How well do first-principles methods describe RbCu2(CN)3·H2O (P21/c)?

Volume
- calculated, r²SCAN+rVV10: 14.61 Å³/atom
- expt.: 15.65 Å³/atom (diffraction)